* trigonal CoNaRb2H6 (No. 164), +1.2% shear, axes [0001] and [1-100]: PBEsol median energy of the optical transitions 5.806 eV, energy relative to the unstrained cell 0.037 meV/atom, shear stress 0.056 GPa
* tetragonal PtPd2V3 (No. 123), +2.4% axial strain along [110] at fixed cross-section: r2SCAN density of states within about 0.2 eV of the Fermi level 0.842 states/eV per atom, energy relative to the unstrained cell 7.829 meV/atom, uniaxial stress, positive in tension 7.249 GPa
* trigonal GaAs5Se6Te3 (No. 156), (0001)-plane biaxial strain: +1.5%: rev-vdW-DF2 volume 24.8 Å³/atom
* orthorhombic ZnHg2MgTe4 (No. 25): AM05 mean electron mass 0.06 m_e
* rhombohedral SnTe2 (tin ditelluride) (No. 166): TPSS density of states within about 0.2 eV of the Fermi level 0.483 states/eV per atom
* Ba3CaW2O6F8 (P1): mBJ calculated smallest direct gap 4.763 eV
* tetragonal TlCuS2 (No. 115): PBEsol volume 21.8 Å³/atom; vs experiment: TlCuS2 (I-42d): volume = 21.87 Å³/atom (diffraction)
* tetragonal Cd4MgSTe4 (No. 119): PBEsol lowest optical phonon at the zone centre (negative if imaginary) 29.42 cm⁻¹
* 3R-CuLaO2, (11-20)-plane biaxial strain: +1.5%: PBEsol (remark: doubtful) hole mass (harmonic mean over directions) 2.113 m_e
* tetragonal Cr3C2 (chrome carbide) (No. 127), (110)-plane biaxial strain: +1.5%: OFR2 density of states within about 0.2 eV of the Fermi level 0.950 states/eV per atom, energy relative to the unstrained cell 6.063 meV/atom, mean in-plane stress, positive in tension 7.873 GPa
* C8H18N2Te4 (C2/m): r2SCAN+D3(BJ)-ATM energy of formation 0.00 eV/atom
* CsCuSe (Cmcm): r2SCAN (remark: without LO-TO splitting) top optical phonon 331 cm-1
* rhombohedral Ir3Ru3V2 (No. 166), +3.6% shear, axes [0001] and [11-20]: r2SCAN density of states within about 0.2 eV of the Fermi level 0.756 states/eV per atom, energy relative to the unstrained cell 8.746 meV/atom, shear stress 5.729 GPa
* Rb3K2CuAsP (R-3m), R-3m order with 100% unlike pairs: HSE06 calculated band gap 1.43 eV
* CsLi2I3 (P-4m2): PBEsol elastic constant C33 20.40 GPa, elastic constant C44 7.90 GPa, Poisson's ratio (Hill average) 0.308, longitudinal speed of sound in a polycrystal 2.420 km/s, transverse speed of sound in a polycrystal 1.275 km/s, elastic Debye temperature 128.2 K
* hexagonal Hg2SnF6 (No. 189): SevenNet-0 (machine-learned potential) (remark: without LO-TO splitting) top optical phonon 496 cm-1
* rhombohedral Al4B3P3As4 (No. 160): r2SCAN volume 18.0 Å³/atom
* trigonal Sc6O (No. 162): r2SCAN density of states within about 0.2 eV of the Fermi level 1.436 states/eV per atom
* ordered Hf0.8Zr0.2Se2, two-dimensional crystal, ε_biax = +3% in plane: optPBE-vdW electron affinity 5.05 eV
* As2S7 (P-1): PET-OMAD-S+D3(BJ) (machine-learned potential) bulk modulus 25 GPa
* cubic BaKAs (No. 216): CAM-B3LYP calculated band gap 3.95 eV
* Pt3Au7 (Amm2): PET-OMat-S (machine-learned potential) lowest optical phonon at the zone centre (negative if imaginary) 45.14 cm⁻¹
* CoB2PbO6 (R-3): HSE06 calculated band gap 1.91 eV
* trigonal Bi2UO6 (No. 164), (0001)-plane biaxial strain: +0.5%: DSH calculated band gap 3.33 eV